Q: What does r2SCAN give for Hg2MgS3 (P3m1)?
A: The atomic volume is 24.9 Å³/atom.

Task: estimate the r2SCAN+D3(BJ)+SOC result for In6NP4As (R3).
Answer: atomic volume 23.7 Å³/atom

Task: estimate the PET-OMat-S (machine-learned potential) result for AlGaBa2 (R3m) (+3% biaxial strain in the (0001) plane).
Answer: atomic volume 43.1 Å³/atom

Q: What does PET-OMat-S (machine-learned potential) give for Ga2Al5As2Sb5 (R3m) (+1.2% uniaxial strain along [0001])?
A: The atomic volume is 28.4 Å³/atom.

Task: estimate the MACE-MPA-0 (machine-learned potential) result for Ag2CuIn (Pmm2) (remark: doubtful: it relaxed to a cell whose proportions differ from the given one's by over 8%).
Answer: atomic volume 17.6 Å³/atom

Q: What does PBEsol give for Sn2BaO3 (Imma)?
A: The atomic volume is 21.1 Å³/atom.

Q: What does PET-OMAD-S (machine-learned potential) give for B3PAsSb (Cm) (-0.8% uniaxial strain along [100])?
A: The atomic volume is 14.0 Å³/atom.

Q: What does rMS-RPBEl give for Zn4MoHf (F-43m)?
A: The atomic volume is 14.8 Å³/atom.

When unstrained SnPd2Sc (Fm-3m) is measured, the volume is 17.19 Å³/atom (diffraction).
Task: estimate the rev-vdW-DF2 result for Heusler SnPd2Sc (+3% uniaxial strain along [001]).
Answer: atomic volume 18.0 Å³/atom

Q: What does PBEsol give for NiAs-type BaO (P63/mmc)?
A: The atomic volume is 19.9 Å³/atom.

In experiments on CdO (Fm-3m), the volume is 12.95 Å³/atom (diffraction).
Task: estimate the vdW-DF2 result for CdO (R3m).
Answer: atomic volume 18.1 Å³/atom

Q: What does HSE12s give for Co2LaSb2 (Fmmm) (remark: doubtful: it relaxed to a cell whose proportions differ from the given one's by over 8%)?
A: The atomic volume is 23.2 Å³/atom.